DFT results

crystal	symmetry	system	theory	remark	theoretical band gap [eV]	experimental value
Sn4S7Se	Cm	-1% uniaxial strain along [001]	PBE+D3(BJ)	-	1.03	-
hafnium nitride (HfN)	Fm-3m	at the lattice parameters of TiN	revTPSS	-	0.00	-
titanium dioxide (TiO2)	I41/amd	at the lattice parameters of HfO2	GW (G0W0@PBEsol)	-	3.21	unstrained TiO2 (rutile, P42/mnm): band gap 3.0 eV (direct)
TiWCP	P-6m2	+1% uniaxial strain along [0001]	optB86b-vdW	-	0.00	-
CuW	P4/mmm	-	PW91	-	0.00	-
Zr3TiO6Te2	Pm	-	PBE	doubtful: the gap is so narrow that the bands may be crossed or inverted	0.02	-
K2TaSbO6	R-3	at the lattice parameters of Ag2TaSbO6	AM05	-	2.63	-
praseodymium nitride (PrN)	Fm-3m	+1% equibiaxial strain in (001)	HSE06	doubtful: the cells may be in different spin or electronic states, so their differences needn't come from the stated change	0.00	unstrained PrN (Fm-3m): smallest direct gap 1.03 eV (optical absorption edge)
wurtzite GeC	P63mc	-	HSE06	-	3.26	-
Mo3CrN4	P2/m	+1% equibiaxial strain in (001)	revPBE	doubtful	0.00	-
ZrMo3Fe3Ge6	Cmm2	-	AM05	not the ground state	0.00	-
Si3Sn	P-4m2	-	HSE03	-	0.62	-